DFT results

cubic boron phosphide(110) was studied in r²SCAN, where its ionisation energy equals 5.67 eV.
CuW2N3 (space group P-3m1) was studied in r²SCAN, where its magnetic moment equals 0.00 μ_B/atom.
Within r²SCAN, PdAuRe2N4 (space group Pmma) is found to have a formation energy of -0.11 eV per atom.
Within r²SCAN+rVV10, Cs3CuWS5 (space group P2_1/m) is found to have a calculated density of 3.93 g/cm3 and an atomization energy per atom of 4.10 eV per atom.
RbAc4Sb3S2 (space group R3m) was studied in r²SCAN+rVV10, where its bulk modulus K equals 41 GPa.
Within r²SCAN+rVV10, ordered Hg0.5Cd0.25Zn0.25Te (space group I-4) is found to have a volume of 32.9 Å³ per atom.
Measurements on GaTe (P63/mmc) find a smallest direct gap of 1.45 eV (film, optical transmission). Measurements on GaTe (monoclinic, C2/m) find a density of 5.44 g/cm³. hexagonal gallium(II) telluride was studied in HSE06+D3, where its calculated min. direct gap equals 1.46 eV, its calculated electronic band gap E_g with SOC included equals 0.48 eV, its calculated density equals 5.69 g/cm3 and its formation energy with respect to competing phases equals 7 meV per atom.
Sr6MgFe2WO14 (space group P4) was studied in r²SCAN+U, where its formation energy equals -2.71 eV per atom.
Within r²SCAN, ordered Ba0.5Sr0.5ThSc2PtGeN (space group Pmma) is found to have a surface energy of the most stable facet and termination of 0.22 J m⁻² and a Φ (lowest-energy face, lowest-energy termination) of 2.30 eV.
Tl4Cu11Sn3O18 (space group C2/m) was studied in r²SCAN+U+rVV10, where its calculated density equals 6.89 g/cm3 and its formation energy with respect to competing phases equals 76 meV per atom.
Mg35Mn4GeO40 (space group C2/m) was studied in r²SCAN+U, where its bulk modulus K equals 164 GPa.
Tl3AsO3 (space group R3m) was studied in r²SCAN+rVV10, where its calculated density equals 8.75 g/cm3, its formation energy with respect to competing phases equals 90 meV per atom and its atomization energy per atom equals 3.61 eV per atom.